Calculated properties

## chalcopyrite CuInSe2 in I-42d, +2.25% uniaxial strain along [110]
PBEsol+D3(BJ) results
atomic volume: 23 Å³ per atom
measured: unstrained CuInSe2 (I-42d): volume = 24.29 Å³/atom (diffraction)

## ordered AlAs0.6Sb0.4 in R3m, No. 160
MACE-MPA-0+D3(BJ) (machine-learned potential) results
atomic volume: 25 Å³ per atom

## AgIn2Sn in R3m, No. 160
GGA-PBEsol results
atomic volume: 25 Å³ per atom

## CdZrNi2In in Cmmm, +0.5% uniaxial strain along [001]
GGA-PBEsol results
atomic volume: 17 Å³ per atom

## Ir2Co3AgAl6 in P-3m1, No. 164
PET-OMat-S (machine-learned potential) results
atomic volume: 13 Å³ per atom

## Ga5AlN6 in R3, No. 146
PET-OMat-S (machine-learned potential) results
atomic volume: 12 Å³ per atom

## Mg4SnGeSi2N8 in P1, No. 1
GGA-PBEsol results
atomic volume: 12 Å³ per atom

## ordered GaAs0.25Sb0.75 in Cm, No. 8, at 1 GPa
r²SCAN results
atomic volume: 27 Å³ per atom